Experiment gives PbWO4 (P21/c) an optical gap of 3.75 eV (6 K, exciton band from reflectance with Kramers-Kronig analysis). According to HSE06, raspite (PbWO₄) has a calculated smallest direct band-gap energy Eg,dir of 3.92 eV.